DFT (LDA) gives TiCl₄ (tetrachlorotitanium) (space group P2/c, no. 13) a cell volume per atom of 22.1 Å3/atom. Measurements on TiCl4 (P21/c) find a volume of 29.62 Å³/atom (150 K, diffraction).

DFT-PBEsol gives the potassium silver cobalt fluoride K₂AgCoF₆ (space group Fm3̄m, no. 225) a cell volume per atom of 14.8 Å3/atom.

MACE-MPA-0 (machine-learned potential) predicts that the lead titanium tin oxide Pb₂TiSnO₆ (space group P4mm, no. 99) (ε_biax = +2.4% in the (110) plane) has a cell volume per atom of 14.0 Å3/atom.

PW91 gives the sodium tin arsenide NaSn₂As₂ (space group R3̄m, no. 166) (under uniaxial strain of +1.2% in the [11̄00] direction) a cell volume per atom of 27.4 Å3/atom. When unstrained NaSn2As2 (R-3m) is measured, the volume is 25.55 Å³/atom (diffraction).